PBEsol run on AgCo7 (P4/mmm) finished: G_VRH = 88.16 GPa, Hill Young's modulus EH = 231.9 GPa, C11 = 362.4 GPa, C12 = 92.70 GPa, C13 = 179.2 GPa, C33 = 259.3 GPa
HSE06 run on NaAlSe2 (R-3m) finished: calculated lowest direct band-gap energy E_dir = 2.971 eV
AM05 run on Gd2S3-type Sc2O3 finished: calculated VBM–CBM gap = 2.29 eV; vs expt.: Sc2O3 (Ia-3): band gap = 6.0 eV (approximate)
PBEsol run on Cu3Au-type ZrIr3 finished: atomic volume = 15.2 Å3/atom; vs expt.: volume = 15.29 Å³/atom (diffraction)
PBEsol run on RbNbS3 (Amm2, no. 38) finished: G_VRH = 17.62 GPa, Hill Young's modulus EH = 46.32 GPa, Poisson's ratio (Voigt–Reuss–Hill average) = 0.315, longitudinal acoustic velocity (polycrystalline average) = 4.099 km s⁻¹, polycrystalline transverse sound velocity = 2.132 km s⁻¹, ΘD (elastic) = 247.9 K
BEEF-vdW run on SrMg7O8 (P3m1, no. 156) finished: lowest q = 0 optical phonon frequency ν_opt (minus sign if imaginary) = 108.0 cm^-1
mBEEF run on Mg2ZrPd (P4/mmm, no. 123) (remark: doubtful) finished: avg. Fermi velocity vF = 3.327 10⁵ m/s
r2SCAN+D3(BJ) run on Cu3TaSe3Te (R3m, no. 160) (remark: doubtful: it includes the strain energy of another functional's geometry) finished: formation enthalpy = -0.48 eV atom⁻¹
HISS run on ordered Cd0.6Zn0.4Se0.2Te0.8 (R3m, no. 160) finished: calculated lowest direct band-gap energy E_dir = 1.667 eV
HSE06 run on KYRuH6 (F-43m, no. 216) (remark: doubtful) finished: harmonic mean of the directional hole effective masses = 5.946 m_e
r2SCAN+rVV10+SOC run on Rb2ThCl4IBr (Cm, no. 8) finished: atomic volume = 34.3 Å3/atom
AM05 run on Pb4CGe3 (P-4m2, no. 115) finished: formation enthalpy = 0.69 eV atom⁻¹
r2SCAN run on Ta2WTiC2 (Pm, no. 6) finished: mass density = 12.98 g/cm^3, mean nearest-neighbour (NN) spacing = 2.144 angstrom, cell length a = 4.872 angstrom, b-axis lattice constant = 3.062 angstrom, lattice parameter c = 5.296 angstrom, conventional unit-cell parameter β = 90.53 deg
HSEsol+SOC run on La2Pd2GeAs (P-6m2, no. 187), at a pressure of 4 GPa finished: density of states within about 0.2 eV of the Fermi energy = 0.476 states/eV per atom
MS0 run on WRu3Si2 (P4/mmm) finished: calculated VBM–CBM gap = 0.00 eV
PBEsol run on Ru2CuAl6 (P-3m1, no. 164) finished: C33 = 161.0 GPa, C44 = 38.27 GPa, Poisson's ratio (Voigt–Reuss–Hill average) = 0.348, longitudinal acoustic velocity (polycrystalline average) = 5.945 km s⁻¹, polycrystalline transverse sound velocity = 2.868 km s⁻¹, ΘD (elastic) = 379.0 K
PET-MAD-S 1.6 (machine-learned potential) run on Rb3BAs2 (C2/c, no. 15), at a pressure of 1.5 GPa finished: atomic volume = 32.3 Å3/atom; vs expt.: Rb3BAs2 (C2/c) at ambient pressure: volume = 34.62 Å³/atom (diffraction)
PBEsol run on LaHfNbO6 (P-31c) finished: harmonic mean of the directional hole effective masses = 1.835 m_e, G_VRH = 55.07 GPa, Hill Young's modulus EH = 146.1 GPa, C11 = 271.9 GPa, C12 = 140.0 GPa
HSE06 run on Ti2Ru3Bi2 (R3m) finished: atomic volume = 17.4 Å3/atom
PBEsol run on NaLiScMnSe4 (P2/m) finished: total magnetic moment per atom = 0.50 μB per atom
DD-r2SCANH run on Ag2SrGeCl6 (R3) finished: calculated VBM–CBM gap = 5.64 eV
r2SCAN+rVV10 run on La2CoIrGe2 (P-4m2, no. 115) finished: atomic volume = 21.3 Å3/atom
r2SCAN run on TaZrCrRu (P4mm, no. 99) finished: total magnetic moment per atom = 0.20 μB per atom
BLYP run on YPdAg4 (F-43m, no. 216) finished: formation enthalpy = -0.25 eV atom⁻¹
HSE06 run on Ba2Zn (I4/mcm, no. 140) finished: atomic volume = 45.4 Å3/atom
HSE06 run on ordered In0.25Ga0.5Al0.25As (R3m, no. 160) finished: calculated lowest direct band-gap energy E_dir = 1.079 eV
WC run on Ba2SeH2 (P-3m1, no. 164) finished: harmonic mean of the directional hole effective masses = 0.644 m_e
AM05 run on LuGaAl2O6 (R3m) finished: atomic volume = 10.6 Å3/atom
r2SCAN run on HfMnAu4 (P4/mmm, no. 123) finished: atomic volume = 17.7 Å3/atom
PBEsol run on calcium titanate-type MgAl2O4, +1.5% uniaxial strain parallel to [100] finished: atomic volume = 8.7 Å3/atom; vs expt.: unstrained MgAl2O4 (Fd-3m): volume = 9.87 Å³/atom (diffraction)
PBEsol+D3 run on BaGaH5 (F-43m, no. 216) finished: formation enthalpy = -0.44 eV atom⁻¹
PBEsol run on Lu6In2O (Fm-3m, no. 225) finished: atomic volume = 22.4 Å3/atom